Simulation summary

With HSE06@PBE, we obtain for Cd4SSe2Te (space group Pm) (+1.5% uniaxial strain along [010]) a calculated min. direct gap of 1.013 eV. With GGA-PBEsol, we obtain for tetragonal La2ScAlO6 (space group No. 123) (pressurized to 3 GPa) a calculated min. direct gap of 2.852 eV. Calculations on Cd3ZnS3Se (space group R3m) with AM05 yield a calculated min. direct gap of 1.117 eV. With GGA-PBEsol, we obtain for orthorhombic ordered Cd0.25Zn0.75S (space group No. 38) a calculated min. direct gap of 1.595 eV. Measurements on Cd0.25Zn0.75S (alloy, P63mc) find a band gap of 3.2 eV (film, optical absorption). Calculations on mixed-valence perovskite CsAuCl3 (ε_[001] = +1.6%, uniaxial) with HSE06@PBE yield a calculated min. direct gap of 1.164 eV. Calculations on monoclinic ordered Mg0.875Zn0.125O (space group No. 10) (pressurized to 3 GPa) with PBE0@PBE yield a calculated min. direct gap of 6.368 eV. Calculations on tetragonal K2SnBrClI4 (space group No. 107) with PBE0@PBE yield a calculated min. direct gap of 2.003 eV. Calculations on beta-quartz GeO2 with GGA-PBE yield a calculated min. direct gap of 3.302 eV. In experiments on GeO2 (rutile, P42/mnm), the band gap is 4.68 eV. With GGA-PBE, we obtain for rhombohedral Mg2PCl (space group No. 160) a calculated min. direct gap of 0.269 eV. Calculations on CdHgZn2S4 (space group Cm) (-3.6% biaxial strain in the (010) plane) with GGA-PBEsol yield a calculated min. direct gap of 0.793 eV. With r2SCAN meta-GGA, we obtain for trigonal ordered W0.5Mo0.5STe (space group No. 156) (+6.75% shear, axes [1-100] and [11-20]) a calculated min. direct gap of 1.351 eV. With GGA-PBEsol, we obtain for orthorhombic ordered Mg0.25Zn0.75O (space group No. 38) (+2.25% [001] uniaxial strain, lateral dimensions fixed) a calculated min. direct gap of 1.120 eV. Experimentally, Mg0.25Zn0.75O (alloy, P63mc) has a band gap of 3.83 eV (film, optical absorption). Calculations on andalusite (Al2SiO5) (ε_[001] = +3%, uniaxial) with HSE06@PBE yield a calculated min. direct gap of 6.618 eV. As measured, unstrained Al2SiO5 (andalusite, Pnnm) has a band gap of 9.2 eV (300 K, normal-incidence specular reflectance). With HSE06@PBE, we obtain for monoclinic ordered K0.5Na0.5HO (space group No. 6) (cell parameters taken from RbNaH2O2) a calculated min. direct gap of 4.368 eV. With GW (G0W0 from PBEsol), we obtain for wurtzite MgTe (space group No. 186) (+2.4% [0001] uniaxial strain, lateral dimensions fixed) a calculated min. direct gap of 3.339 eV. When unstrained MgTe (β, wurtzite, P63mc) is measured, the band gap is 3.49 eV (direct). Calculations on monoclinic YAlGa2N4 (space group No. 8) (cell parameters taken from YScGa2N4) with HSEsol yield a calculated min. direct gap of 2.107 eV. Calculations on orthorhombic ordered HfSn0.5Ge0.5O4 (space group No. 71) (pressurized to 2.5 GPa) with HSE06@PBE yield a calculated min. direct gap of 3.889 eV. Calculations on hexagonal TiSiC2 (space group No. 186) (ε_[1-100] = -4.5%, uniaxial) with GGA-PBE yield a calculated min. direct gap of 0.785 eV. With HSE06@PBE, we obtain for MgZn3S4 (space group Pm) (-1.2% uniaxial strain along [010]) a calculated min. direct gap of 3.561 eV. Experiment gives Zn0.75Mg0.25S (alloy, P63mc) a band gap of 3.95 eV (film, 300 K, optical transmission). With mBJ, we obtain for orthorhombic Na2CdSe2 (space group No. 72) a calculated min. direct gap of 2.897 eV. Calculations on rhombohedral ScIn2GaO6 (space group No. 146) (ε_[11-20] = -1.6%, uniaxial) with HSE06 hybrid DFT yield a calculated min. direct gap of 4.424 eV. With GGA-PBEsol, we obtain for monoclinic ZrTi2GeO8 (space group No. 3) (ε_[010] = +3%, uniaxial) a calculated min. direct gap of 2.528 eV. With PBE0@PBE, we obtain for monoclinic ordered WS1.75Se0.25 (space group No. 6) (ε_[010] = -0.5%, uniaxial) a calculated min. direct gap of 2.556 eV. With HSE06@PBE, we obtain for cubic ordered AlSb0.75As0.25 (space group No. 215) a calculated min. direct gap of 1.458 eV.